Crystal & Symmetry & Case & measured & Functional & Remark & Result \\
\hline
orthorhombic Mn$_{2}$N & Pnnm, No. 58 & - & - & PET-OMat-S (machine-learned potential) & - & K$_{0}$ 126 GPa \\
tetragonal Co$_{2}$RhMgC & P4/mmm, No. 123 & +0.75% biaxial strain in the (001) plane & - & PBEsol+DMFT & - & long-time d-shell moment in the paramagnet (maximum over sites) 0.479 Bohr magnetons; highest instantaneous on-site magnetic moment of the d electrons 1.466 Bohr magnetons; mass enhancement factor 2.116 \\
tetragonal MoB & I4$_{1}$/amd, No. 141 & - & volume = 10.23 Å³/atom (diffraction) & r2SCAN+D3(BJ) & - & average volume per atom 10.2 Å³ per atom \\
trigonal Hg$_{5}$Pb$_{3}$Se$_{8}$ & P3m1, No. 156 & - & - & HSE06 & - & computed smallest direct gap 0.504 eV \\
Fe3Pd2Ni & Imma & +1.6% biaxial strain in the (001) plane & - & r2SCAN & - & net spin moment 1.75 μB/atom \\
Rh5Pd2Zn & I4/mmm & - & - & MACE-MPA-0 (machine-learned potential) & - & average volume per atom 14.4 Å³ per atom \\
monoclinic ordered Sn$_{1.5}$Si$_{1.5}$N$_{4}$ & C2, No. 5 & +1.5% uniaxial strain along [001], other dimensions held & - & evGW0@r2SCAN & - & computed band-gap energy 2.85 eV \\
triclinic C$_{10}$H$_{8}$Br$_{2}$Cl$_{2}$N$_{2}$Pd & P-1, No. 2 & at 2 GPa & - & HSE06+D3(BJ) & - & computed smallest direct gap 3.892 eV \\
orthorhombic RuTa & Cmcm, No. 63 & - & - & r2SCAN+rVV10 & doubtful: it includes the strain energy of another functional's geometry & ΔE$_{f}$ -0.26 eV atom⁻¹ \\
tetragonal InCoRe & I4mm, No. 107 & on the lattice of MnCoIn & - & PBEsol+DMFT & - & computed band-gap energy 0.00 eV \\
rhombohedral MgCo$_{2}$RhSc$_{4}$ & R-3m, No. 166 & on the lattice of Sc4RhCo2Zn & - & r2SCAN & - & DOS within ~0.2 eV of E$_{F}$ 0.360 states/eV per atom \\
fluorite-type PbO$_{2}$ & - & at 4.5 GPa & PbO2 (β, P42/mnm) at ambient pressure: optical gap = 1.7 eV & GW (G₀W₀@PBEsol) & - & computed band-gap energy 0.00 eV \\
tetragonal Li$_{4}$OBr$_{2}$ & I4/mmm, No. 139 & -1% biaxial strain in the (110) plane & - & HSE06 & - & CBM effective mass 0.42 m_e \\
monoclinic BaSeP$_{2}$O$_{8}$ & C2/m, No. 12 & - & - & AM05 & - & average volume per atom 14.1 Å³ per atom \\
KBrCl6 & C2/m & +1.5% shear strain between [100] and [010] & - & r2SCAN & - & E$_{strain}$ 0.054 meV per atom; shearing stress 0.032 GPa \\
monoclinic GaAu & P2$_{1}$/m, No. 11 & - & - & BLYP & - & DOS within ~0.2 eV of E$_{F}$ 0.269 states/eV per atom \\
VNbWRu3 & P4mm & +1.6% biaxial strain in the (001) plane, other dimensions held & - & OFR2 & - & computed band-gap energy 0.00 eV \\
monoclinic MgSrO$_{4}$ & C2, No. 5 & +1% biaxial strain in the (100) plane & - & HSE06 & - & computed smallest direct gap 5.255 eV; harmonic mean of the directional hole effective masses 1.834 m_e; median optical transition energy 12.34 eV; E$_{strain}$ 1.247 meV per atom; average in-plane stress (σ$_{xx}$ + σ$_{yy}$)/2 (tensile > 0) 1.948 GPa \\
tetragonal Fe$_{3}$B & I-42m, No. 121 & -3.6% biaxial strain in the (100) plane & - & HISS & - & net spin moment 1.95 μB/atom \\
orthorhombic In$_{2}$Te$_{3}$ & Imm2, No. 44 & - & In2Te3 (F-43m): volume = 35.18 Å³/atom (diffraction) & BEEF-vdW & - & average volume per atom 39.0 Å³ per atom \\
monoclinic AlSBr & P2$_{1}$/m, No. 11 & on the lattice of AlSCl & - & r2SCAN+D3(BJ) & - & computed band-gap energy 3.29 eV \\
orthorhombic AlGaPAs & Pmm2, No. 25 & +0.75% biaxial strain in the (100) plane & - & PBEsol & - & lattice parameter a 3.915 Å; unit-cell edge length b 3.964 Å; lattice constant c 5.597 Å; volumetric mass density 3.873 g/cm³; mean NN distance 2.400 Å; distance from gallium to the closest atom in its first coordination shell 2.384 Å \\
orthorhombic AuLaBaTe$_{3}$ & Cmcm, No. 63 & - & - & TASK & - & computed band-gap energy 1.65 eV \\
thortveitite (Sc2Si2O7) & C2/m & at 10 GPa & - & HSE06 & - & CBM effective mass 1.69 m_e \\
trigonal Ag$_{2}$ErLaSi$_{2}$ & P-3m1, No. 164 & - & - & PBEsol & - & DOS within ~0.2 eV of E$_{F}$ 1.389 states/eV per atom; spin polarisation near the Fermi level -82.47 %; highest spin moment of any atom 2.570 Bohr magnetons \\
HfSn2SSe5 & P3m1 & +1.5% uniaxial strain along [1-100], other dimensions held & - & vdW-DF & - & harmonic mean of the directional hole effective masses 0.644 m_e \\
tetragonal PtCr$_{2}$WC & P4/mmm, No. 123 & - & - & WC & doubtful: it includes the strain energy of another functional's geometry & ΔE$_{f}$ -0.06 eV atom⁻¹ \\
trigonal NiRu$_{7}$W$_{2}$ & P3m1, No. 156 & - & - & PBEsol & without LO-TO splitting & maximum zone-center phonon frequency (no LO-TO splitting) 268 cm-1 \\
Na2NiCl5 & I4mm & - & - & HSE06 & doubtful: it relaxed to a cell whose proportions differ from the given one's by over 8% & average volume per atom 29.1 Å³ per atom \\
cubic AlAg$_{2}$NaF$_{6}$ & Fm-3m, No. 225 & at 3 GPa & - & DD-r2SCANH & - & computed smallest direct gap 7.104 eV \\
C4H8I4Sn & P-421c & at 4.5 GPa & - & r2SCAN+D3(BJ) & without LO-TO splitting & maximum zone-center phonon frequency (no LO-TO splitting) 3203 cm-1 \\
monoclinic Li$_{3}$NaH$_{4}$Se$_{4}$ & P2, No. 3 & - & - & HSE06 & - & computed smallest direct gap 3.834 eV \\